DFT results

According to HSE06, orthorhombic ordered Si₀.₅Ge₀.₁₂₅Sn₀.₃₇₅ (Pmm2) (+1.6% biaxial strain in the (010) plane) has a volume of 26.1 Å³ per atom.
According to MACE-MPA-0 (machine-learned potential), orthorhombic ordered Ca₄NSbTe₀.₅Se₀.₅ (Amm2) has a shear modulus (Hill average) of 32.66 GPa, a Young's modulus (Hill average) of 79.79 GPa, a Poisson's ratio (Hill average) of 0.221, a longitudinal speed of sound in a polycrystal of 4.966 km/s, a transverse speed of sound in a polycrystal of 2.970 km/s and an elastic Debye temperature of 332.1 K.
Experimentally, YNbO4 (monoclinic fergusonite, C2/c) has a band gap of 4.55 eV (powder, UV-vis diffuse reflectance). At the r2SCAN level, orthorhombic yttrium niobate (Cmcm) shows a calculated band gap of 4.77 eV.
At the r2SCAN level, cubic Ag₃VTe₄ (P4̄3m) (remark: doubtful) shows a mean lattice thermal conductivity at 300 K of 1.905 W/(m K) and a mean lattice thermal conductivity at 300 K with a single isotope of each element of 1.914 W/(m K).
According to HLE17, orthorhombic CuNCO (Cmcm) has a hole mass (harmonic mean over directions) of 1.553 m_e.
At the r2SCAN+SOC level, Hf2GaC (R-3m) (+0.75% uniaxial strain along [11-20]) shows a density of states within about 0.2 eV of the Fermi level of 0.264 states/eV per atom and a mean Fermi velocity of 6.656 10⁵ m/s.
According to SevenNet-l3i5+D3(BJ) (machine-learned potential), Ta2S5 (C2/c) has a bulk modulus of 63 GPa.
According to SOGGA11, orthorhombic ScTi₂N (Cmmm) has a formation energy of -0.93 eV per atom.
At the LDA level, KRhTe2 (R-3m) shows a volume of 26.7 Å³ per atom.
At the HSE06 level, monoclinic CaSnC₄N₄S₄ (C2) shows a density of 2.431 g/cm³, a mean distance to the nearest neighbour of 1.495 Å, a lattice constant a of 10.20 Å, a lattice constant b of 6.452 Å, a lattice constant c of 8.123 Å and a β of the conventional cell of 89.95 °.
According to r2SCAN, SrZn2O3 (Immm) has a hole mass (harmonic mean over directions) of 1.039 m_e.
According to MGGAC, tetragonal K₂NaNbO₄ (I4̄) has an electron effective mass of 0.65 electron masses.
According to r2SCAN, Zr3NbN4 (Pm-3m) has a calculated band gap of 0.00 eV.
According to rVV10, trigonal Zr₂TiS₂Se₄ (P3m1) has a volume of 23.9 Å³ per atom.
According to r2SCAN+rVV10, Zr6InGa2N3 (C2/m) has a volume of 16.4 Å³ per atom.
According to LDA, Ga3AlAs3Sb (R3m) (remark: without LO-TO splitting) has a highest zone-center phonon of 344 cm⁻¹.